DFT results

At the PBE+D4 level, CaCdBr4 in P2/m shows an average volume per atom of 31 Å³/atom.
According to PET-OMat-S (machine-learned potential), Pb2TiHfO6 in Pmm2 (-3% equibiaxial strain in (001)) has an average volume per atom of 14 Å³/atom.
At the non-SCC DFTB (tight binding) level, beta-quartz silicon dioxide (-1.2% equibiaxial strain in (10-10)) shows an average volume per atom of 13 Å³/atom. Measurements on unstrained SiO2 (P6222) find a volume of 13.23 Å³/atom (diffraction).
According to PET-OMAD-S (machine-learned potential), GaAl2NP2 in Imm2 has an average volume per atom of 17 Å³/atom.
At the DFT (PBEsol) level, PdCo11 in Pmm2 (at 10 GPa) shows an average volume per atom of 10 Å³/atom.
According to PBE+D3, PbSnI6 in R3 has an average volume per atom of 44 Å³/atom.
According to rev-vdW-DF2, ZrSe2 (zirconium diselenide) in P-3m1 has an average volume per atom of 25 Å³/atom.
At the r2SCAN meta-GGA level, TiHfCN in P4/mmm shows an average volume per atom of 11 Å³/atom.
At the DFT (PBEsol) level, Li2MgTl in Fm-3m shows an average volume per atom of 18 Å³/atom. When Li2MgTl (Fm-3m) is measured, the volume is 19.68 Å³/atom (diffraction).
According to PBE+D3(BJ), matlockite-type bismuthyl iodide has an average volume per atom of 24 Å³/atom. As measured, it has a volume of 24.34 Å³/atom (295 K, diffraction).
According to DFT (PBEsol), MgZnO2 in R-3m has an average volume per atom of 10 Å³/atom.
According to DFT (PBE), CdAu3 in Pm-3m has an average volume per atom of 19 Å³/atom. When CdAu3 (P4/mmm) is measured, the volume is 17.46 Å³/atom (diffraction).
According to r2SCAN meta-GGA, Cd3BN3 in P4/mmm (+1% uniaxial strain along [100]) has an average volume per atom of 13 Å³/atom.
At the PET-OMAD-S (machine-learned potential) level, In2PSb in P-4m2 (P-4m2 atomic arrangement with 33% mixed pairs) shows an average volume per atom of 30 Å³/atom.
According to DFT-LDA, HfSn2GeO8 in Cmm2 (-3% [100] uniaxial strain) has an average volume per atom of 11 Å³/atom.
According to DFT (PBEsol), IrFeCTe in Pmn21 has an average volume per atom of 15 Å³/atom.
At the PET-OMAD-S+D3(BJ) (machine-learned potential) level, elpasolite cesium sodium yttrium chloride shows an average volume per atom of 29 Å³/atom. In experiments on it, the volume is 30.97 Å³/atom (diffraction).
According to DFT (PBEsol), PdNi3Ge4 in Pm has an average volume per atom of 14 Å³/atom.
At the vdW-DF-C09 level, sphalerite-type cadmium selenide shows an average volume per atom of 28 Å³/atom. Measurements on CdSe (P63mc) find a volume of 28.05 Å³/atom (diffraction).
According to SevenNet-0 (machine-learned potential), ScLuO3 in P3m1 has an average volume per atom of 12 Å³/atom.
According to PET-OMAD-S (machine-learned potential), Hf3WGe3Si5 in P2 has an average volume per atom of 16 Å³/atom.
According to DFT (PBE), NbMoN2 in R-3m has an average volume per atom of 10 Å³/atom.
At the MACE-MPA-0 (machine-learned potential) level, WMo in Cmmm (-2.4% equibiaxial strain in (001)) shows an average volume per atom of 15 Å³/atom.
According to PBEsol+D3(BJ), Ga4TeSe2S in P3m1 has an average volume per atom of 24 Å³/atom.
According to r2SCAN meta-GGA, A15 Ta3Ge has an average volume per atom of 17 Å³/atom.
According to rev-vdW-DF2, PdSeS in Pca2_1 (-2% equibiaxial strain in (001)) has an average volume per atom of 20 Å³/atom.
At the DFT-LDA level, VBC in P-6m2 shows an average volume per atom of 7 Å³/atom.
At the PET-OMat-S (machine-learned potential) level, LiPdGa2 in Fm-3m shows an average volume per atom of 15 Å³/atom. In the lab, it shows a volume of 13.87 Å³/atom (diffraction).
At the DFT (PBEsol) level, W in Im-3m shows an average volume per atom of 16 Å³/atom. As measured, it has a volume of 15.85 Å³/atom (298 K, diffraction).
According to r2SCAN meta-GGA, Au2ZnO4 in I4_1/amd has an average volume per atom of 14 Å³/atom.
At the rigid-ion Morse (force field) level, Zn2SnGeO6 in R3 (-1.5% [0001] uniaxial strain) shows an average volume per atom of 10 Å³/atom.
At the PET-OMat-S (machine-learned potential) level, Sr3HfZr2O9 in P4/mmm (+2% uniaxial strain along [001]) shows an average volume per atom of 15 Å³/atom.